Simulation summary

When 2H-molybdenum(IV) selenide (space group P63/mmc) is calculated with B3LYP (remark: it relaxed far from the starting structure), the a-axis lattice constant is 3.360 Å and the c lattice constant is 19.748 Å. Measurements on it find a = 3.29, c = 12.8 Å (hexagonal).

When NaSmP2S6 (space group P21/c) (on the r2SCAN structure) is calculated with DD-RSH-CAM (remark: 4f levels left out), the calculated minimum direct band gap is 4.49 eV.

When Pb7Bi4Se13 (space group C2/m) is calculated with r²SCAN, the a-axis lattice constant is 14.183 Å, the b lattice parameter is 4.256 Å, the c lattice constant is 23.895 Å and the crystallographic angle β is 96.77 deg. When it is measured, a = 13.991, b = 4.262, c = 23.432 Å (300 K, on the paper's own axes).

We ran revPBE+D3 on CeRhIn5 (space group P4/mmm) and found that its volume is 22.9 Å³ per atom.

When Ba4Ru3O10 (space group Cmce) is calculated with r²SCAN+D3 (remark: in its own antiferromagnetic order), the net spin moment is 0.00 μ_B/atom.

We ran HSEsol on Ce7Ni3 (space group P63mc) and found that its net spin moment is 0.81 μ_B/atom.

When Cu2MnIn (space group Fm-3m) is calculated with revTPSS, the Mn spin moment is 3.62 μB.

When Ca3Fe2Si3O12 (space group Ia-3d) is calculated with HSE, the volume is 11.0 Å³ per atom. Measurements on it find a volume of 10.96 Å³/atom (diffraction).